Computed values

Task: estimate the SOGGA11 result for Hg2Cd3S3Te2 (I-4m2, No. 119) (-1.2% uniaxial strain along [001]).
Answer: volume per atom 32.1 Å³ per atom

Q: What does HSE06+D3 give for SiF4 (C2/c, No. 15) (+2% biaxial strain in the (001) plane)?
A: The volume per atom is 15.5 Å³ per atom.
In the lab, unstrained SiF4 (I-43m) shows a volume of 15.83 Å³/atom (diffraction).

Task: estimate the PET-MAD-S 1.6 (machine-learned potential) result for the Sr-Mg-Pd-Hg compound SrMgPd2Hg (I-4m2, No. 119).
Answer: volume per atom 22.1 Å³ per atom

Task: estimate the MACE-MPA-0 (machine-learned potential) result for ferroelectric TaLiO3 (R3c, No. 161).
Answer: volume per atom 10.9 Å³ per atom
When TaLiO3 (R3c) is measured, the volume is 10.56 Å³/atom (diffraction).

Q: What does PET-OMat-S (machine-learned potential) give for stannite-type SnHgCu2Se4 (+1% biaxial strain in the (001) plane)?
A: The volume per atom is 25.6 Å³ per atom.
Experimentally, unstrained SnHgCu2Se4 (I-42m) has a volume of 24.25 Å³/atom (diffraction).

Q: What does rev-vdW-DF2 give for In6Se5S (P3m1, No. 156)?
A: The volume per atom is 29.3 Å³ per atom.

Task: estimate the GGA-PBEsol result for AuSr2O2I (R-3m, No. 166).
Answer: volume per atom 24.2 Å³ per atom

Q: What does GGA-PBEsol give for the uranium bismuth nitride U2BiN2 (I4/mmm, No. 139) (+1.6% biaxial strain in the (001) plane)?
A: The volume per atom is 18.6 Å³ per atom.
When unstrained U2BiN2 (I4/mmm) is measured, the volume is 19.37 Å³/atom (diffraction).

Q: What does GGA-PBEsol give for Hg6S3SeTe2 (Cm)?
A: The volume per atom is 28.9 Å³ per atom.

Q: What does r²SCAN give for ordered PtGe0.5Sn0.5 (Fdd2, No. 43)?
A: The volume per atom is 18.6 Å³ per atom.

Q: What does SOGGA give for Zn2Pb4Se3Te3 (C2/m, No. 12) (at 3 GPa)?
A: The volume per atom is 25.5 Å³ per atom.

Q: What does PET-OMat-S (machine-learned potential) give for Fe13Ni (Amm2) (+1.5% biaxial strain in the (100) plane)?
A: The volume per atom is 10.6 Å³ per atom.

Task: estimate the rev-vdW-DF2 result for Ti2WS2Se4 (P3m1, No. 156) (-2% biaxial strain in the (0001) plane).
Answer: volume per atom 20.5 Å³ per atom

Task: estimate the r²SCAN+rVV10 result for the lead oxide PbO (P63mc, No. 186).
Answer: volume per atom 21.1 Å³ per atom
In experiments on PbO (P4/nmm), the volume is 19.88 Å³/atom (300 K, diffraction).

Q: What does GGA-PBEsol give for the potassium lanthanum ruthenium oxide KLaRu2O6 (C2/m, No. 12)?
A: The volume per atom is 16.7 Å³ per atom.

Q: What does GGA-PBEsol give for Ga4SiC4 (P63mc, No. 186)?
A: The volume per atom is 11.8 Å³ per atom.

Task: estimate the GGA-PBEsol result for the zirconium nitride Zr4N3 (Cmmm, No. 65) (+2.4% biaxial strain in the (001) plane).
Answer: volume per atom 13.9 Å³ per atom

Task: estimate the LDA result for MnFe3PtNi (Pmm2) (remark: doubtful).
Answer: volume per atom 11.1 Å³ per atom

Task: estimate the MACE-MPA-0 (machine-learned potential) result for the Co-Pt compound CoPt4 (I4/mmm, No. 139).
Answer: volume per atom 14.9 Å³ per atom

Q: What does GGA-PBEsol give for Pt2HgSn4 (R-3m)?
A: The volume per atom is 22.9 Å³ per atom.

Q: What does GGA-PBEsol give for the barium strontium aluminum oxide BaSrAl4O8 (P1, No. 1)?
A: The volume per atom is 14.3 Å³ per atom.

Q: What does r²SCAN give for the magnesium cadmium mercury sulfide MgCdHgS3 (C2221, No. 20)?
A: The volume per atom is 24.6 Å³ per atom.

Q: What does r²SCAN+D3(BJ) give for C4H4Cl2HgN2O (P21/c, No. 14) (at 1.5 GPa)?
A: The volume per atom is 12.1 Å³ per atom.
As measured, C4H4Cl2HgN2O (P21/c) at ambient pressure has a volume of 13.60 Å³/atom (295 K, diffraction).

Q: What does GGA-PBEsol give for the cerium bismuth telluride CeBiTe (P4/nmm, No. 129) (-3% biaxial strain in the (100) plane)?
A: The volume per atom is 28.7 Å³ per atom.

Task: estimate the rVV10 result for C9H3F2NO2S (C2/c, No. 15).
Answer: volume per atom 11.5 Å³ per atom

Q: What does vdW-DF3-opt1 give for WCu (Pmma)?
A: The volume per atom is 13.6 Å³ per atom.

Q: What does PET-MAD-S 1.6 (machine-learned potential) give for B7N3As2Sb2 (R3m, No. 160)?
A: The volume per atom is 11.7 Å³ per atom.

Task: estimate the GGA-PBEsol result for the Lu-Zr-In compound LuZr4In (Cmmm, No. 65).
Answer: volume per atom 22.7 Å³ per atom

Q: What does GGA-PBEsol give for the Ni-Cu-Al compound NiCuAl (Imma, No. 74)?
A: The volume per atom is 12.3 Å³ per atom.

Q: What does r²SCAN give for LaAs (Pm-3m)?
A: The volume per atom is 26.2 Å³ per atom.
Experimentally, LaAs (Fm-3m) has a volume of 29.09 Å³/atom (diffraction).

Q: What does GGA-PBEsol give for NbGaCN (P-6m2, No. 187)?
A: The volume per atom is 10.5 Å³ per atom.

Task: estimate the HSE result for SrZrO3 (Pnma) (-1.2% uniaxial strain along [100]).
Answer: volume per atom 13.7 Å³ per atom
Experiment gives unstrained SrZrO3 (Pnma) a volume of 13.79 Å³/atom (diffraction).